## AlAg (space group P-6m2), 3 + 3 superlattice
EAM (force field) results
cell volume per atom: 17.0 Å³/atom
observed: AlAg (R-3m): volume 17.18 Å³/atom (diffraction)